Simulation summary

1. rocksalt germanium(II) sulfide (Fm-3m): MACE-MPA-0 (machine-learned potential) volume 20.3 Å^3/atom [experimental value: GeS (Pnma): volume 20.48 Å³/atom (diffraction)]
2. Al2Nb3Hf3C4 (P3m1): DFT (r2SCAN) volume 14.3 Å^3/atom
3. hexagonal yttrium sesquioxide (P-3m1): DFT (PBE) volume 13.8 Å^3/atom [experimental value: Y2O3 (Ia-3): volume 14.89 Å³/atom (diffraction)]
4. In3AlGa2P6 (P31m), -2% biaxial strain in the (0001) plane: GFN1-xTB (tight binding) volume 23.3 Å^3/atom